Calculated properties

r2SCAN predicts that TaNbMo$_2$Al$_{12}$ (Pmmm) (-1.5% biaxial strain in the (001) plane) has a volume of 14.9 Å³/atom.

PBE gives In3Al2N2Sb3 (Imm2) a volume of 23.8 Å³/atom.

PBEsol predicts that InWAs$_3$ (R$\bar{3}$c) has a volume of 21.3 Å³/atom.

PBEsol predicts that Ta$_3$Nb$_2$C$_5$ (R$\bar{3}$m) has a volume of 11.0 Å³/atom.

PBE gives SrLaGaO$_4$ (I4mm) a volume of 13.8 Å³/atom.

PBEsol gives Cd$_2$MgS$_2$Se (Imm2) a volume of 25.1 Å³/atom.

PBE predicts that ScYAlN$_3$ (P3m1) has a volume of 11.6 Å³/atom.

In the lab, NaIn (Fd-3m) shows a volume of 24.63 Å³/atom (diffraction). PBE predicts that NaIn (Fd$\bar{3}$m) has a volume of 26.0 Å³/atom.

PBE gives CoNiTe$_2$ (P$\bar{3}$m1) a volume of 18.1 Å³/atom.

r2SCAN gives Ba3Si4 (P42/mnm) a volume of 31.3 Å³/atom.

PBEsol gives double perovskite Cs$_2$AgInBr$_6$ (Fm$\bar{3}$m) a volume of 32.5 Å³/atom.

LAK gives L12 PtNi3 (Pm-3m) a volume of 12.5 Å³/atom.

MACE-MPA-0 (machine-learned potential) predicts that Ruddlesden–Popper Sr$_3$V$_2$O$_7$ has a volume of 13.1 Å³/atom.

MACE-MPA-0 (machine-learned potential) predicts that Co2MoVP4 (P-6m2) (+3% uniaxial strain along [0001]) has a volume of 12.8 Å³/atom.

r2SCAN predicts that Li$_2$AsCl (P$\bar{6}$m2) (at 2 GPa) has a volume of 17.8 Å³/atom.

SevenNet-l3i5 (machine-learned potential) gives RuPd (P4/mmm) a volume of 14.6 Å³/atom.